LDA+SOC predicts that a 2D sheet of orthorhombic GeS (number of layers: 2) has an EA of 3.8 eV. Measurements on GeS (Pnma) find an electron affinity of 4.11 eV (photoemission ionisation energy minus band gap).
PBEsol gives Ba2Sr2Hf3ZrO12 (space group P4mm) a conduction-band effective mass of 0.47 mₑ.